DFT results

TaNb6 [I4/mmm] by r2SCAN => wavelength (dip in reflectance) 580 nm, reflectance (dip in reflectance) 51 %
DyRuSi [Pnma] by r2SCAN => volume 17.7 Å³/atom
cadmium oxide [P42/mnm] by r2SCAN => volume 17.0 Å³/atom [lab value: CdO (Fm-3m): volume 12.94 Å³/atom (diffraction)]
NaBiSiS4 [P21/c] by r2SCAN => electrons per atom (filled shells, Bi 6s) 2.0, band centre from the valence band top (filled shells, Bi 6s) -9.60 eV, electrons per atom (filled shells, Bi 6p) 2.1, electrons per atom (filled shells, Si 3p) 2.2, electrons per atom (filled shells, S 3p) 4.7, band centre from the valence band top (filled shells, S 3p) -1.94 eV
La2Zn2In [P4/mbm] by r2SCAN => magnetisation 0.033 T, spin polarisation at Fermi level -12 %
YSc2Al [Immm] by r2SCAN => nearest neighbours (Sc–Al) 2.93 Å, nearest neighbours (Y–Al) 3.12 Å
TaVGaC [P63mc] by r2SCAN => interband ε2 (3 eV) 20, interband ε2 (5 eV) 14
TaRh6Pt2 [C2/m] by r2SCAN => mean Bader basin volume (Ta) 11.7 Å³, mean Bader basin volume (Rh) 14.2 Å³, mean Bader basin volume (Pt) 16.4 Å³
EuPb [P4/mmm] by r2SCAN => states at the Fermi level per eV per atom of its element (Eu 5d) 0.30, states at the Fermi level per eV per atom of its element (Eu 4f) 0.19, states at the Fermi level per eV per atom of its element (Pb 6s) 0.027, states at the Fermi level per eV per atom of its element (Pb 6p) 0.30
MgTiPd2 [P4/mmm] by r2SCAN => formation energy -0.62 eV/atom
Rb3Ca2USe6 [C2/m] by r2SCAN+rVV10 shifted to the HSE06 gap => refractive index at long wavelengths 2.20, electronic permittivity 4.83, refractive index at 589 nm 2.36, birefringence at long wavelengths 0.078, birefringence at 589 nm 0.123, onset of direct absorption at 1 per μm 2.79 eV
KSrFeCmO6 [F-43m] by r2SCAN+U => plasma frequency 0.27 eV, rms Fermi velocity 1.21 ×10⁵ m/s, resistivity times mean free path 934 ×10⁻¹⁶ Ω m², spin polarisation of current 100 %
CaNi3Ga2 [P6/mmm] by r2SCAN (remark: metallic, and in good metals electrons carry most of the heat) => electronic thermal conductivity by Wiedemann Franz at 300 K 67 W/(m K), bulk over shear modulus 1.76, longitudinal sound speed 5.65 km/s, transverse sound speed 3.21 km/s, mean sound speed 3.57 km/s, Debye temperature 433 K, minimum lattice thermal conductivity 1.1 W/(m K)
ZnFe2F6 [P21/c] by r2SCAN+U => largest spin moment within a sphere 3.44 μB, best other order less best altermagnet -0.2 meV per magnetic atom
Ag2PdO2 [Immm] by r2SCAN => calculated least direct gap 1.13 eV
Cs2MnP4O12 [P21/c] by r2SCAN+U => nearest neighbours (P–O) 1.48 Å, nearest neighbours (Mn–O) 2.18 Å, nearest neighbours (Cs–O) 2.95 Å